First-principles data

compound & space group & case & theory & remark & result & expt. \\
\hline
ZnBeSe2 & I-42d & - & SG4 & - & εs 9.1 & - \\
ReTiB2 & Amm2 & - & HSEsol & - & calculated band gap Eg 0.00 eV & - \\
Sr2Mg2PdPtSi4 & C222 & (100) in-plane biaxial strain of +1.5% & r2SCAN & - & wavenumber of the lowest-lying optical phonon at the Brillouin zone centre (negative if imaginary) 73.63 cm^-1 & - \\
Pb2MgSSe2 & Imm2 & - & PBEsol & - & calculated band gap Eg 0.41 eV & - \\
GaAl3P3Sb & R3m & - & r2SCAN+D3(BJ) & - & E_form -0.50 eV/atom & - \\
Hf3ZrC2N2 & Pmm2 & - & optB88-vdW & - & N(E) within ~0.2 eV of EF 0.193 states/eV per atom & - \\
wurtzite GaN & - & (10-10) in-plane biaxial strain of +2% & WC & - & cell volume per atom 11.8 Å³/atom & unstrained GaN (P63mc): volume 11.52 Å³/atom (diffraction) \\
Li2TeBr6 & R-3 & - & r2SCAN+D3(BJ) & doubtful & me* 1.35 mₑ & - \\
Sr2IrCuN2 & Pmmm & - & PBEsol & - & E_form -0.55 eV/atom & - \\
ZrAgIn & P63/mmc & - & SevenNet-l3i5 (machine-learned potential) & - & bulk elastic modulus 104 GPa & - \\
BaAgGe3 & Fmm2 & - & r2SCAN & - & unit-cell parameter c 10.55 angstrom; ρ 6.676 g cm⁻³; mean nearest-neighbor separation 2.823 angstrom; average distance from Ba to its 18 nearest neighbors 3.588 angstrom & - \\
PbSi8C & R3m & - & GFN1-xTB (tight binding) & - & calculated band gap Eg 0.00 eV & - \\
BaLuO6Br & P312 & - & PBEsol & - & wavenumber of the lowest-lying optical phonon at the Brillouin zone centre (negative if imaginary) 35.40 cm^-1 & - \\
LiAuC2 & P-6m2 & - & PET-MAD-S 1.6 (machine-learned potential) & - & wavenumber of the lowest-lying optical phonon at the Brillouin zone centre (negative if imaginary) 140.5 cm^-1 & - \\
RuSi & Pnma & on the lattice of PtSi & LDA & - & N(E) within ~0.2 eV of EF 0.926 states/eV per atom & - \\
Mg2Pd3Sn & C2/m & - & PBEsol & - & cell volume per atom 16.2 Å³/atom & - \\